DFT results

Crystal	Symmetry	Case	Functional	Remark	Static dielectric constant	measured
Mg2Cd3S4Se	Imm2	+1.5% biaxial strain in the (001) plane, other dimensions held	PBEsol	-	8.9	-
tetragonal HfSn3O8	P-4m2	uniaxial strain ∥ [001]: -1.5%, transverse dimensions constant	PBEsol	-	10.1	-
triclinic ordered LiTe0.25S0.75	P1	-	PBEsol	doubtful	12.7	-
MgCd3Te3Se	Pm	-	r2SCAN	doubtful	9.5	-
monoclinic ScWN3	P21/m	-	PBEsol	doubtful	23.3	-
monoclinic CsBeBrCl2	Cc	[100] axis strained uniaxially by +2.4%	r²SCAN+D3(BJ)	-	5.2	-
orthorhombic barium zinc oxide	Cmcm	-1% (010) biaxial strain	r2SCAN	-	16.5	-
rock-salt strontium monoxide	Fm-3m	[111] axis strained uniaxially by -2.4%	LDA	-	17.8	unstrained SrO (Fm-3m): static permittivity 13
monoclinic In3GaTeS3	Pm	+1.5% (001) biaxial strain	r2SCAN	-	15.2	-
tetragonal BaLa2ZnO5	I4/mcm	-	r2SCAN	-	31.0	static permittivity 20.3 (polycrystal, microwave dielectric measurement)
orthorhombic Ra4TeSeF4	Cmmm	-	PBEsol	-	13.8	-
monoclinic CuAlGaS3Br	Cm	-	r2SCAN	-	7.6	-
monoclinic Rb2HOBr	P21/m	[001] axis strained uniaxially by +0.5%	PBEsol	-	6.7	-
monoclinic AgGaSe2O8	C2/m	-2% (001) biaxial strain	r²SCAN+D3(BJ)-ATM	-	8.6	-
trigonal Mg2Cd2SSe3	P3m1	-	r2SCAN	-	8.0	-
tetragonal MgAg2SiS4	I-42m	at 4 GPa	LDA	-	8.4	-
monoclinic SrZrSi2O7	C2	-	r²SCAN+D3(BJ)	-	11.3	-
rhombohedral LuCoH6	R-3m	+1.5% (0001) biaxial strain	r2SCAN	-	54.7	-
rhombohedral YCd2AsO6	R3	-	r2SCAN	-	19.7	-
tetragonal YGa3N4	I-42m	in the unit cell of InGa3N4	r²SCAN+D3(BJ)	-	10.8	-
orthorhombic CsRbLi4P2	Pmm2	-	PBEsol	doubtful	12.7	-
monoclinic caesium nitrite	Cm	-	PBEsol	-	5.7	-
orthorhombic titanium orthosilicate	Cmmm	-	LDA	doubtful	64.3	Ti0.5Si0.5O2 (alloy): static permittivity 23 (sol-gel film calcined at 600 C, 0.5 kHz to 13 MHz, approximate)
monoclinic ordered Hf0.75Ti0.25O2	C2/m	-0.8% (001) biaxial strain	r²SCAN+D3(BJ)	-	55.5	-